First-principles data

PET-OMat-S (machine-learned potential) predicts that Ag3Cu (space group I4/mmm, No. 139) has a C44 of 35.85 GPa and a Poisson's ratio ν_H in the Hill approximation of 0.410. EAM (force field) gives Ti2PdAl3 (space group R-3m, No. 166) (remark: doubtful: it relaxed to a cell whose proportions differ from the given one's by over 8%) a VRH shear modulus G of 28.64 GPa, a polycrystalline Young's modulus (Hill) of 75.48 GPa, a C11 of 106.8 GPa, a C12 of 52.62 GPa, a C13 of 48.96 GPa and a C33 of 106.3 GPa. r2SCAN+D3(BJ) gives wurtzite boron nitride a volume of 5.9 Å³/atom. When BN (F-43m) is measured, the volume is 5.91 Å³/atom (diffraction). DFT-r2SCAN predicts that Hf2AlC MAX phase (space group P63/mmc, No. 194) (remark: without LO-TO splitting) has a top zone-centre optical mode of 601 cm-1. B1WC predicts that Rb2NaRhF6 (space group Fm-3m, No. 225) has a computed minimum direct band gap of 4.043 eV. DFT-PBEsol gives Lu2BiAsO8 (space group C2, No. 5) ((001)-plane biaxial strain: -1.2%) an ε(0) of 18.7. optB86b-vdW predicts that BaAuSn3 (space group I4mm) has a D(E) averaged from about 0.2 eV below to about 0.2 eV above E_F of 0.292 states/eV per atom. AM05 gives ScHf5 (space group P-62m, No. 189) a D(E) averaged from about 0.4 eV below to about 0.4 eV above E_F of 0.878 states/eV per atom. DFT-PBEsol predicts that HgZn4Te4S (space group I-4, No. 82) has a m_e* of 0.08 m0. DFT-HSE06 predicts that V4InZnC2 (space group P-6m2) has a computed E_gap of 0.00 eV. DFT (LDA) gives AlB2 (aluminum diboride) (space group P6/mmm, No. 191) (-1.2% axial strain in the [11-20] direction) a lowest optical phonon frequency at Γ (imaginary shown as negative) of 302.5 cm-1. DFT-PBEsol gives ordered Ga0.75Al0.25N (space group Amm2, No. 38) (-1.5% axial strain in the [001] direction) a volume of 11.1 Å³/atom. r2SCAN+rVV10 gives Ni6SiSb (space group P4/mmm, No. 123) an enthalpy of formation of -0.27 eV per atom. vdW-DF-C09 gives Cd2SnSiAs4 (space group I-4, No. 82) a volume of 26.4 Å³/atom. DFT-PBEsol gives Ca2PtSe (space group P4/mmm, No. 123) a C33 of 123.1 GPa, a C44 of 18.49 GPa, a Poisson's ratio ν_H in the Hill approximation of 0.281, an aggregate compressional wave velocity V_P of 3.933 km/s, a transverse elastic wave velocity in the polycrystal of 2.170 km/s and a θ_D from elastic constants of 247.8 K. MACE-MPA-0 (machine-learned potential) gives CuHg2AlTeS3 (space group P1, No. 1) a VRH shear modulus G of 17.06 GPa, a polycrystalline Young's modulus (Hill) of 45.56 GPa, a Poisson's ratio ν_H in the Hill approximation of 0.335, an aggregate compressional wave velocity V_P of 3.401 km/s, a transverse elastic wave velocity in the polycrystal of 1.693 km/s and a θ_D from elastic constants of 193.6 K. DFT-HSE06 predicts that B4PAs2Sb (space group Pmm2, No. 25) ((100)-plane biaxial strain: -0.5%) has a computed E_gap of 1.19 eV. r2SCAN+rVV10 gives HfTe2 (hafnium ditelluride) (space group P-3m1, No. 164) (P = 1 GPa) a computed E_gap of 0.00 eV. LAK predicts that Al7GaP3As4Sb (space group Pm, No. 6) (remark: doubtful: it includes the strain energy of another functional's geometry) has an enthalpy of formation of -0.55 eV per atom. DFT-HSE06 gives ZnRh2Pt (space group I4/mmm, No. 139) a Fermi velocity averaged over the Fermi surface of 3.017 10⁵ m/s. SevenNet-l3i5 (machine-learned potential) predicts that SrCuF4 (space group I4/mcm) has an enthalpy of formation of -2.80 eV per atom. DFT-PBEsol predicts that chalcopyrite CuBS2 (+0.5% axial strain in the [110] direction) has an ε(0) of 9.7. DFT-r2SCAN gives Mg4NiRh (space group Cmmm) an enthalpy of formation of -0.26 eV per atom. SOGGA predicts that Na2CdSTe (space group P3m1, No. 156) (shear strain of +1.12% between the [1-100] and [0001] directions) (remark: without LO-TO splitting) has a top zone-centre optical mode of 259 cm-1. DFT-HSE06 predicts that RbLiBr2 (space group Immm) (at 4.5 GPa) has a computed E_gap of 5.63 eV. MACE-MPA-0 (machine-learned potential) predicts that Tl2BaSn2Te4 (space group C2/m) (-1.5% uniaxial strain along [010]) has a ΔE vs. the undeformed cell of 0.740 meV/atom and a uniaxial stress (tension positive) of -0.423 GPa. DFT-PBEsol gives Mg3Au2Cu (space group Cmmm) (on the lattice of Mg3Ir2Cu) a D(E) averaged from about 0.2 eV below to about 0.2 eV above E_F of 0.261 states/eV per atom. DFT-PBEsol gives BaTiS3 (space group Cmmm) a lowest optical phonon frequency at Γ (imaginary shown as negative) of -117.9 cm-1. PET-OMat-S (machine-learned potential) predicts that TaPd (space group P4/nmm, No. 129) ((001)-plane biaxial strain: -3%) has a volume of 16.5 Å³/atom. PET-OMat-S (machine-learned potential) predicts that SrMgZnGa2 (space group I-4m2) has a volume of 22.6 Å³/atom. DFT-PBEsol predicts that RbO2F2 (space group C2/m, No. 12) has an enthalpy of formation of -1.09 eV per atom. PET-MAD-S 1.6 (machine-learned potential) predicts that K2Al2Se3S (space group P1, No. 1) has a VRH shear modulus G of 6.82 GPa, a polycrystalline Young's modulus (Hill) of 17.71 GPa, a highest Γ-point phonon frequency of the simulation cell of 485.2 cm-1, a ΔE_mix vs. C2 KAlS2 and C2 KAlSe2 of 3.691 meV/atom, a Poisson's ratio ν_H in the Hill approximation of 0.298 and an aggregate compressional wave velocity V_P of 3.083 km/s.